Calculated properties

ordered Li0.5K1.5S (space group P-4m2) by GAM -> hole effective mass (harmonic mean over directions) 3.588 m0
ScAgZnSn (space group Pmmm) by HSE06 -> density of states within about 0.2 eV of the Fermi energy 0.383 states/eV per atom, ⟨v_F⟩ 7.313 10⁵ m/s, arithmetic mean of the Voigt and Reuss shear moduli 40.25 GPa, E_VRH 103.1 GPa, ν_H 0.281, v_L (polycrystal) 4.291 km/s
NbCu3 (space group P6_3/mmc) by r2SCAN -> cell volume per atom 13.3 Å^3/atom
Tl2Sn2S3 (space group C2/m) by r2SCAN -> hole effective mass (harmonic mean over directions) 0.186 m0, highest phonon frequency at q = 0 for the cell used in the calculation 270.6 cm^-1
Zr4NiCu (space group Cmmm) by HSE06 -> enthalpy of formation -0.18 eV atom⁻¹
ordered W0.75Mo0.25Ta2 (space group Immm), at 16 GPa by N12 -> cell volume per atom 15.9 Å^3/atom
BaZnOTe (space group P6_3mc) by PBEsol -> static dielectric constant 12.1
ordered Ga0.625Al0.375As (space group Amm2) by HSE06 -> computed E_gap 1.81 eV
HfZrTiSe5S (space group Cm) by OFR2 (remark: doubtful: it includes the strain energy of another functional's geometry) -> alloy formation enthalpy from the Cm parent compounds HfZrTiS6 and HfZrTiSe6 4.019 meV/atom
InGa3Al2P6 (space group Cm) by r2SCAN (remark: doubtful) -> electron effective mass m* 0.38 m0
Sb4BNAs4 (space group I-4) by SG4 -> density of states within about 0.2 eV of the Fermi energy 0.068 states/eV per atom
Mg2Pd3Sb (space group P-3m1) by r2SCAN -> electron-phonon resistivity at 300 K 17.4 μΩ cm
Au3Al2 (space group I4/mmm) by LDA -> cell volume per atom 15.9 Å^3/atom
Sr5MgSe6 (space group C2/m) by r2SCAN (remark: doubtful) -> electron effective mass m* 0.41 m0
ScTi3Ag4 (space group I4mm) by MACE-MPA-0 (machine-learned potential) (remark: without LO-TO splitting) -> maximum zone-center phonon frequency (no LO-TO splitting) 260 cm^-1
VTi3C4 (space group Cmmm) by r2SCAN -> cell volume per atom 9.8 Å^3/atom
Zr3C2N (space group P-3m1) by MACE-MPA-0 (machine-learned potential) -> cell volume per atom 12.8 Å^3/atom
Ba2Au2CoO2Se2 (space group I4/mmm), fixed Ba2Ag2CoO2Se2 cell by mBEEF -> net spin moment 0.29 μB per atom
TiTa2Si6 (space group C222) by PBEsol -> B_0 183 GPa
TaPt5 (space group C2/m), (001)-plane biaxial strain: -1.5% by MACE-MPA-0 (machine-learned potential) -> wavenumber of the lowest-lying optical phonon at the Brillouin zone centre (negative if imaginary) 90.12 cm^-1
Ag2CO3 (space group P21/m), -0.75% biaxial strain in the (010) plane by PBEsol -> cell volume per atom 12.2 Å^3/atom [experiment: unstrained Ag2CO3 (P21/m): volume 12.57 Å³/atom (diffraction)]
CaAuHg3 (space group I4mm) by PET-OMat-S (machine-learned potential) -> C44 11.29 GPa, ν_H 0.417
HfSnS4 (space group Cmmm) by LDA (remark: doubtful: it includes the strain energy of another functional's geometry) -> enthalpy of formation -0.97 eV atom⁻¹
IrCu2Al (space group F-43m) by r2SCAN -> enthalpy of formation -0.36 eV atom⁻¹
zinc-blende AlP (space group F-43m), uniaxially strained by +2.4% along [111] by r2SCAN+D3(BJ)-ATM -> cell volume per atom 20.6 Å^3/atom
β-PbO2, (100)-plane biaxial strain: -2.4% by LDA -> energy relative to the unstrained structure 5.804 meV/atom, ⟨σ_∥⟩ (tension positive) -3.127 GPa
KYRuH6 (space group F-43m) by PBE0 -> computed E_gap 4.45 eV
Ta2WN3 (space group R32) by PET-OMAD-S (machine-learned potential) -> arithmetic mean of the Voigt and Reuss shear moduli 192.2 GPa, E_VRH 484.5 GPa, highest phonon frequency at q = 0 for the cell used in the calculation 543.0 cm^-1, alloy formation enthalpy from the P-6m2 parent compounds WN and TaN -46.95 meV/atom, ν_H 0.260, v_L (polycrystal) 6.175 km/s
RbIn2BiI6 (space group R3) by r2SCAN -> hole effective mass (harmonic mean over directions) 0.786 m0
stannite Cu2ZnSnS4, uniaxial ε_[100] = +2.25%, ε_⊥ = 0 by r2SCAN (remark: without LO-TO splitting) -> maximum zone-center phonon frequency (no LO-TO splitting) 338 cm^-1 [experiment: unstrained Cu2ZnSnS4 (I-4): highest zone-centre phonon 352 cm⁻¹ (single crystal, polarised Raman scattering)]
Sc3Pd2Ni (space group P4/mmm), -3% uniaxial strain along [110] by HSE06 -> density of states within about 0.2 eV of the Fermi energy 0.488 states/eV per atom, longitudinal stress in uniaxial tension (+) or compression (−) -3.987 GPa
LiCuH (space group P4/mmm) by HSE06 -> computed E_gap 0.00 eV